{"compound": "Y2W", "space_group": "I4/mmm", "system": "at 8 GPa", "method": "r2SCAN", "remark": "without LO-TO splitting", "highest phonon wavenumber at q = 0 (without LO–TO splitting) [1/cm]": 189}
{"compound": "YScCTe", "space_group": "No. 186", "method": "PBEsol", "bulk modulus B_0 [GPa]": 100}
{"compound": "Mg5CrNi2O8", "space_group": "P4/mmm", "method": "HSE06", "computed band gap [eV]": 0.00}
{"compound": "Cd3Be5Se4Te4", "space_group": "R3m", "method": "PET-OMat-S (machine-learned potential)", "Hill-averaged shear modulus G_H [GPa]": 23.97, "E_Hill [GPa]": 61.74, "elastic modulus C11 [GPa]": 72.97, "elastic modulus C12 [GPa]": 27.93, "elastic modulus C13 [GPa]": 31.87, "elastic modulus C33 [GPa]": 118.8}
{"compound": "cubic perovskite silver tantalate", "system": "at the lattice parameters of KTaO3", "method": "mBJ+SOC", "harmonic mean of the directional hole effective masses [m0]": 1.917}
{"compound": "AgTiSnS4", "space_group": "No. 74", "system": "+2% [001] uniaxial strain", "method": "LDA", "density of states within about 0.4 eV of the Fermi energy [states/eV per atom]": 0.337}
{"compound": "hexalithium uranate (Li6UO6)", "space_group": "No. 166", "system": "(0001) biaxial strain, ε = +3%", "method": "PBEsol", "V/N [Å³/atom]": 11.9, "measured": "unstrained Li6UO6 (R-3m): volume = 11.35 Å³/atom (diffraction)"}
{"compound": "Mg2La2Sb2N", "space_group": "I4/mmm", "method": "MACE-MPA-0 (machine-learned potential)", "bulk modulus B_0 [GPa]": 62}
{"compound": "Zr2VSi2", "space_group": "P4/mbm", "method": "LDA", "remark": "doubtful: it includes the strain energy of another functional's geometry", "E_f [eV atom⁻¹]": -0.81}
{"compound": "VMo3S7Se", "space_group": "No. 156", "system": "at the lattice parameters of NbMo3S7Se", "method": "r²SCAN+D3(BJ)", "elastic modulus C13 [GPa]": 7.18, "elastic modulus C33 [GPa]": 45.60, "elastic modulus C44 [GPa]": 14.78, "largest local spin magnetic moment μ_spin [μ_B]": 0.987, "ν_H": 0.211}
{"compound": "ordered PtSe1.6Te0.4", "space_group": "No. 156", "method": "r²SCAN+rVV10", "computed band gap [eV]": 0.00}
{"compound": "CaRhBr6", "space_group": "R-3", "method": "r2SCAN", "mass density [g/cc]": 4.546, "mean distance to the closest neighbouring atom [Å]": 2.539, "cell parameter a [Å]": 6.634, "unit cell dimension c [Å]": 17.90, "average distance from the Br site to its first coordination shell [Å]": 2.484}
{"compound": "Ca4Bi2O", "space_group": "No. 139", "system": "shear strain of +2.4% between the [001] and [100] directions", "method": "HSE06", "computed lowest direct bandgap [eV]": 1.810, "harmonic mean of the directional hole effective masses [m0]": 0.217, "total energy per atom referenced to zero strain [meV/atom]": 1.308, "shear stress [GPa]": 0.653}
{"compound": "ordered W0.5Mo0.5Te2", "space_group": "No. 38", "method": "rev-vdW-DF2", "E_f [eV atom⁻¹]": -0.14}
{"compound": "Na3Mn2BiO6", "space_group": "C2", "system": "+1.5% biaxial strain in the (001) plane", "method": "r2SCAN", "remark": "doubtful", "harmonic mean of the directional hole effective masses [m0]": 1.953}
{"compound": "FeCoSi", "space_group": "No. 156", "method": "HSE06", "magnetization M [μ_B/atom]": 1.05}
{"compound": "MgMoF6", "space_group": "No. 194", "method": "TM", "density of states within about 0.4 eV of the Fermi energy [states/eV per atom]": 0.358, "spin polarization around the Fermi energy [%]": 88.20, "largest local spin magnetic moment μ_spin [μ_B]": 1.563}
{"compound": "1T-PtS2", "space_group": "P-3m1", "system": "+2% biaxial strain in the (10-10) plane", "method": "rVV10", "remark": "doubtful", "harmonic mean of the directional hole effective masses [m0]": 0.398}
{"compound": "LaPd4Ag", "space_group": "No. 216", "method": "PBEsol+SOC", "density of states within about 0.2 eV of the Fermi energy [states/eV per atom]": 0.807}
{"compound": "rock-salt indium nitride", "system": "P = 1 GPa", "method": "vdW-DF-C09", "bulk modulus B_0 [GPa]": 173, "measured": "InN (rocksalt, Fm-3m) at ambient pressure: bulk modulus = 170 GPa"}
{"compound": "alpha-selenium dioxide", "system": "P = 4.5 GPa", "method": "rev-vdW-DF2", "median energy of optical transitions [eV]": 6.280}
{"compound": "NaCaIrH6", "space_group": "P4/nmm", "system": "+1.6% biaxial strain in the (001) plane, other dimensions held", "method": "HSE06", "mean distance to the closest neighbouring atom [Å]": 1.872, "distance from calcium to the closest atom in its first coordination shell [Å]": 2.533, "first-shell Ca bond distance (max.) [Å]": 2.613}
{"compound": "TiMnFePt", "space_group": "No. 47", "system": "-1.2% [001] uniaxial strain", "method": "PBEsol", "first-shell Fe bond distance (max.) [Å]": 2.765, "average transverse strain [%]": 0.443}
{"compound": "Ti3Co4", "space_group": "No. 139", "method": "LDA (VWN)", "magnetization M [μ_B/atom]": 0.70}